DFT results

C6H8Cl6Cu2N4 (space group P-1), -2.4% biaxial strain in the (001) plane, other dimensions held; M11 (remark: not the ground state); magnetic moment 0.08 Bohr magnetons per atom
Ni3PtGe2 (space group P3m1, No. 156); PET-OMat-S (machine-learned potential); G_H 32.03 GPa; VRH-averaged elastic modulus E 90.04 GPa; C11 243.1 GPa; C12 187.3 GPa; C13 121.5 GPa; C33 163.2 GPa
Ni6VNb (space group P-6m2, No. 187); MACE-MPA-0 (machine-learned potential); atomic volume 11.9 A^3/atom
trizinc dinitride (Zn3N2) (space group R-3c, No. 167); vdW-DF2; atomic volume 12.5 A^3/atom
ZnLu2Si2 (space group Immm, No. 71); DFT-PBEsol; N(E) within ~0.2 eV of E_F 0.590 states/eV per atom
TlZnTa4C2 (space group P-6m2, No. 187); vdW-DF (remark: doubtful: it includes the strain energy of another functional's geometry); formation energy per atom -0.30 eV per atom
YLuAl2O6 (space group P-3m1), -1% uniaxial strain along [1-100]; DFT-PBEsol; electron band mass 0.38 m_0
Ga4NAs2Sb (space group R3m, No. 160); DFT-PBEsol; formation energy per atom -0.05 eV per atom
A15 Nb3Sn (space group Pm-3n), +3% biaxial strain in the (001) plane; DFT-r2SCAN; atomic volume 19.3 A^3/atom [observed: unstrained Nb3Sn (Pm-3n): volume = 18.42 Å³/atom (diffraction)]
Ga5N2PSb2 (space group R3m, No. 160), pressurized to 7.5 GPa; BEEF-vdW; atomic volume 17.6 A^3/atom
SnCdPb2Te4 (space group Cmmm, No. 65); rMS-RPBEl; calculated band gap 0.00 eV
BaSrHfS4 (space group Cmmm); rev-vdW-DF2; formation energy per atom -2.12 eV per atom